Simulation summary

| Formula | Space group | System | Theory | Calculated energy gap [eV] | expt. |
|---|---|---|---|---|---|
| K₃ScF₆ | C2/m, monoclinic | - | DD-RSH-CAM | 13.25 | - |
| Ta3Nb8 | C2/m | (001) surface, 18.6 Å film | HSE06 | 0.00 | - |
| HfTiV₂Se₈ | C2/m, monoclinic | freestanding sheet, 1L nanosheet | HSE06+D3(BJ) | 0.00 | - |
| Nb₅W₄ (110) surface | I4/mmm, tetragonal | d_slab = 13.7 Å | r2SCAN | 0.00 | - |
| VW3Cr4 | P4/mmm | (110) surface, 6.3 Å film | HSEsol | 0.00 | - |
| ScRhPtSn (100) surface | I4̄m2, tetragonal | d_slab = 6.3 Å | r2SCAN+D3(BJ) | 0.00 | - |
| Ga₄AlP₄Sb | Cm, monoclinic | - | HSE06 | 0.64 | - |
| HfTeSe₄ | C2/m, monoclinic | - | LDA | 0.55 | - |
| Mg3Y3RhPd2 | P-62m | (10-10) surface, 12.6 Å film | PBEsol | 0.00 | - |
| RuIr₂Co | P4/mmm, tetragonal | - | optPBE-vdW | 0.00 | - |
| GaTaO₄ | I4₁md, tetragonal | - | LDA | 2.22 | GaTaO4 (P2/c): band gap = 4.61 eV (powder, diffuse reflectance) |
| NiPd₃Au₃In₂ | Cm, monoclinic | - | HSE06 | 0.00 | - |